Compound	Space group	Case	Method	Remark	Volume per atom [Å3/atom]	experiment
yttrium niobate (YNbO4)	No. 31	-	PBE	-	13.2	YNbO4 (C2/c): volume 12.36 Å³/atom (diffraction)
SnGeSi2O8	No. 71	-	PBE+D3	-	9.6	-
iron (Fe)	No. 225	-	MACE-MPA-0 (machine-learned potential)	-	10.3	Fe (Im-3m): volume 11.78 Å³/atom (298 K, diffraction)
orthorhombic chromium monoboride	-	uniaxial strain ∥ [010]: +1%	PET-OMat-S (machine-learned potential)	-	8.4	unstrained CrB (Cmcm): volume 8.55 Å³/atom (diffraction)
WTiO4 (tungsten titanium oxide)	No. 65	uniaxial strain ∥ [100]: +3.6%	CHGNet 0.3.0 (machine-learned potential)	doubtful: it relaxed to a cell whose proportions differ from the given one's by over 8%	11.8	-
La2RuAlO6 (lanthanum ruthenium aluminum oxide)	No. 87	uniaxial strain ∥ [001]: -1.2%	PBE	-	11.8	-
antiperovskite Na3OI	-	under biaxial strain of -2.4% in the (001) plane	RPBE	-	22.0	-
SiSn	No. 15	under biaxial strain of +0.5% in the (001) plane	MACE-MPA-0 (machine-learned potential)	-	27.3	-
Nd4Fe16B3C	No. 187	-	PBE	-	13.3	-
GaB7N7P	Imm2	-	LDA	-	10.2	-
A15 V3Si	Pm-3n	at 4 GPa	PET-OMat-S (machine-learned potential)	-	12.7	V3Si (Pm-3n) at ambient pressure: volume 13.24 Å³/atom (diffraction)
platinum (Pt)	No. 225	under biaxial strain of -1% in the (001) plane	rev-vdW-DF2	-	15.4	unstrained Pt (Fm-3m): volume 15.08 Å³/atom (diffraction)
GeSi4C5	I-4	-1% uniaxial strain along [110]	PET-MAD-S 1.6+D3(BJ) (machine-learned potential)	-	10.5	-
MgBe2As2	P-3m1	-	r²SCAN+D4	-	15.7	-
Pd6AlBBi	No. 174	-	PBEsol	-	14.7	-
AuO2F6	No. 2	under biaxial strain of +3% in the (001) plane	rev-vdW-DF2	-	13.2	unstrained AuO2F6 (P-1): volume 13.06 Å³/atom (diffraction)